DFT results

Crystal; Space group; Case; Method; Remark; Result; experimental value
cubic TiS2; Fd-3m; +4.5% shear strain between [110] and [001]; GGA-PBEsol; without LO-TO splitting; highest Γ-point phonon frequency 384 cm-1; -
SnPb2O4; P1, #1; +1.5% (001) biaxial strain; r2SCAN+rVV10; without LO-TO splitting; highest Γ-point phonon frequency 665 cm-1; -
Mn2FeHf3Sb6; P-31m, #162; -; LAK; -; "DOS near E_F (about ±0.4 eV) 0.418 states/eV per atom; spin polarization P close to the Fermi level -13.76 %; largest local spin magnetic moment μ_spin 3.969 μ_B"; -
Y3GaSe2; Immm, #71; -; PET-OMAD-S (machine-learned potential); -; softest optical mode frequency at q = 0 (negative if unstable) 84.49 cm-1; -
NiAs-type SnCu; -; -2.4% (10-10) biaxial strain; TM; -; V/N 18 A^3/atom; unstrained SnCu (P63/mmc): volume 19.33 Å³/atom (diffraction)
CaPbCdO2I2; Cm, #8; -; r²SCAN; -; average nearest-neighbor distance around I (CN = 3) 3.270 angstrom; -
vacancy-ordered double perovskite caesium hexachloroplatinate; -; external pressure of 2 GPa; TPSS; -; computed direct gap E_g,dir 2.028 eV; Cs2PtCl6 (Fm-3m) at ambient pressure: optical gap 2.16 eV (powder)
TaNiGa; I4mm, #107; -; GGA-PBEsol; -; bulk resistivity at room temperature 16 μΩ-cm; -
CsMgAgSe2; Cmme; -; PET-OMat-S (machine-learned potential); -; "Hill shear modulus 7.52 GPa; isotropic Young's modulus in the Voigt–Reuss–Hill (VRH) scheme 19.61 GPa; max. Γ phonon freq. (computed cell) 321.0 cm-1; polycrystalline Poisson's ratio ν (Hill average) 0.304; polycrystalline P-wave velocity 2.453 km/s; transverse wave speed c_T in a polycrystalline solid 1.301 km/s"; -
Ga2BP3; I-4m2, #119; same cell size and shape as Al2BP3; TASK; -; computed direct gap E_g,dir 1.269 eV; -
SrPtPdZn; R3m; -; r2SCAN+SOC; doubtful: it includes the strain energy of another functional's geometry; enthalpy of formation -0.7 eV/atom; -
ordered HgGeP1.5Sb0.5; C2, #5; -; HSE; -; CBM effective mass 0.03 m₀; -
IrCu; P4/nmm, #129; same cell size and shape as AgCu; GGA-PBEsol; -; "product of resistivity and electron mean free path in the ab plane 10.30 10⁻¹⁶ Ω m²; (ρλ)_c 12.46 10⁻¹⁶ Ω m²"; -
Y3CuO6; P-1, #2; -; r²SCAN; doubtful; harmonic mean of the directional hole effective masses 1.409 m₀; -
Sr4GeS5; I4; -; HSE12s; without LO-TO splitting; highest Γ-point phonon frequency 285 cm-1; -
CaB2S4; Cccm; -; HISS+SOC; -; computed direct gap E_g,dir 3.770 eV; -
YPd2As2; P-3m1; -; OFR2; -; enthalpy of formation -0.8 eV/atom; -
SrRuTeO6; P312, #149; uniaxial strain ∥ [0001]: -1.6%; HSEsol; -; computed E_gap 1.8 eV; -
CuAu-ordered Al0.5Ga0.5N; -; (1,1) superlattice; PET-OMat-S (machine-learned potential); -; "average κ_L at 300 K 121.4 W/mK; lattice thermal conductivity perpendicular to the c axis at 300 K 133.9 W/mK; c-axis phonon thermal conductivity κ_ph at T = 300 K 96.57 W/mK; κ_l,avg (300 K, no isotope scattering) 129.6 W/mK"; -
Zr3Ir2In3; P-62m, #189; -; r²SCAN; -; "mass per unit volume 10.31 g/cm^3; avg. NN distance r_NN 2.850 angstrom; lattice constant a 7.498 angstrom; c 3.317 angstrom; ⟨d⟩ from the Zr site to its 12 NNs 3.065 angstrom"; -
Zr4Se7S; Cm; -; rVV10; -; "max. Γ phonon freq. (computed cell) 286.9 cm-1; enthalpy of mixing ΔH_mix from the P63mc end members ZrS2 and ZrSe2 1.031 meV/atom"; -
Ag6InSb; P-6m2, #187; -; GGA-PBEsol; -; bulk resistivity at room temperature 12 μΩ-cm; -
Cu6BSn2; Fm-3m; -; HSE12; -; computed E_gap 0.0 eV; -
SrLa2Ga3; P4/mmm, #123; -; MACE-MPA-0 (machine-learned potential); -; bulk modulus 41 GPa; -
ScCoH6; R-3m, #166; -; r²SCAN; -; enthalpy of formation -0.3 eV/atom; -
ordered Ga0.875Al0.125S; P3m1, #156; -; B1WC; -; computed E_gap 2.2 eV; -
LaZn2InGe; Imm2, #44; -; HSE; doubtful: it includes the strain energy of another functional's geometry; enthalpy of formation -0.5 eV/atom; -
BeCd3Te3Se; R3m, #160; -; r²SCAN; without LO-TO splitting; highest Γ-point phonon frequency 400 cm-1; -
CsNaK4I6; C2/m, #12; -; GGA-PBEsol; -; V/N 43 A^3/atom; -
WSiC2; Pmn21; -; MACE-MPA-0 (machine-learned potential); -; enthalpy of formation 0.2 eV/atom; -
Pb2MgSnSe4; P2/m; +2.25% uniaxial strain along [010], other dimensions held; r2SCAN+rVV10+SOC; -; "strain energy 3.686 meV/atom; σ_uniaxial (tensile > 0) 1.959 GPa"; -
ordered TiPdIn0.5Ga0.5; P-6m2, #187; -; GGA-PBEsol; -; "phonon resistivity ρ_ph perpendicular to c at T = 300 K 83.75 μΩ-cm; e-ph resistivity at 300 K (I ∥ c) 27.56 μΩ-cm; electron-phonon coupling strength λ 0.801; electronic mean free path at T = 300 K 2.572 nm"; -